Calculations on B1 ScSe with DFT-PBEsol yield a cell volume per atom of 20 A^3/atom. In the lab, it shows a volume of 20.09 Å³/atom (diffraction).